First-principles data

nickel platinum germanide (Ni4PtGe3) (No. 6) by LDA → density ρ 10.76 g/cm3, average nearest-neighbor distance ⟨dNN⟩ 2.338 angstrom, cell parameter a 4.856 angstrom, lattice parameter b 3.856 angstrom, c-axis lattice parameter 5.423 angstrom, conventional unit cell angle β 100.0 °
ordered In0.75Ga0.25P (No. 215) by HSEsol → theoretical minimum direct band gap 1.598 eV [measured: In0.75Ga0.25P (P63mc): band gap 1.6 eV (nanostructure, 10 K, photoluminescence assigned to band-to-band emission)]
lutetium thallium telluride (LuTlTe2) (No. 140) by PBEsol (remark: doubtful) → directional harmonic mean hole mass ⟨1/mh*⟩⁻¹ 0.413 m0
cobalt nickel tungsten oxide (CoNiW2O8) (No. 12) by PBE+U → magnetic moment 0.42 Bohr magnetons per atom
silver aluminum telluride (AgAlTe2) (No. 6) by PET-MAD-S 1.6 (machine-learned potential) → volume 27.8 Å3/atom [measured: AgAlTe2 (I-42d): volume 29.31 Å³/atom (diffraction)]
ferroelectric LiTaO3 (R3c) by PBE (remark: doubtful) → electron band mass 1.01 m0
TiSTe (No. 187) by TPSS → mean density of states in a window of roughly ±0.2 eV centred on EF 0.747 states/eV per atom, spin polarisation of the electronic states near the Fermi level 26.86 %, largest atomic spin magnetic moment 0.196 μ_B
Zr3SiO8 (P-4m2) by PBEsol → density ρ 5.609 g/cm3, average nearest-neighbor distance ⟨dNN⟩ 1.988 angstrom, cell parameter a 3.476 angstrom, c-axis lattice parameter 10.53 angstrom, ⟨d⟩ from the Si site to its 4 NNs 1.912 angstrom
Fe-Pt-Pd compound Fe2Pt3Pd3 (No. 99), on the lattice of Fe2Pt3Ni3 by PBEsol → average nearest-neighbor distance ⟨dNN⟩ 2.580 angstrom, ⟨d⟩ from the Pd site to its 12 NNs 2.603 angstrom
tetragonal ZrO2, +3% biaxial strain in the (001) plane, other dimensions held by PBE → lowest Γ-point phonon frequency excluding acoustic modes (imaginary reported as negative) -58.50 cm^-1, ⟨ε∞⟩ 5.538, orientationally averaged refractive index in the long-wavelength limit 2.353, optical birefringence (extraordinary minus ordinary) -0.234 [measured: ZrO2 (tetragonal, P42/nmc): refractive index 2.05 (film, visible region, approximate); unstrained ZrO2 (baddeleyite, P21/c): size of the birefringence 0.07 (greatest minus least index); unstrained ZrO2 (tetragonal, P42/nmc): electronic permittivity 4.9 (average over directions)]
Th-Au compound ThAu2 (No. 191), at 1.5 GPa by r²SCAN+SOC → volume 22.3 Å3/atom [measured: ThAu2 (P6/mmm) at ambient pressure: volume 22.06 Å³/atom (diffraction)]
rock-salt BiLa by PBEsol → c44 16.14 GPa
gold copper iodide (AuCu2I3) (No. 156), +1.2% uniaxial strain along [11-20] by PET-OMat-S (machine-learned potential) → volume 30.1 Å3/atom
corundum-type In2O3 (No. 167), -1.5% biaxial strain in the (0001) plane by PBEsol → volume 12.6 Å3/atom [measured: unstrained In2O3 (R-3c): volume 12.61 Å³/atom (diffraction)]
cadmium zinc sulfide (Cd5ZnS6) (No. 146), -2% biaxial strain in the (0001) plane by PBE+D3(BJ) → electron band mass 0.14 m0
beta-Ag2Te (P21/c), +1.5% biaxial strain in the (001) plane by PBEsol → volume 22.1 Å3/atom [measured: unstrained Ag2Te (P21/c): volume 22.58 Å³/atom (295 K, diffraction)]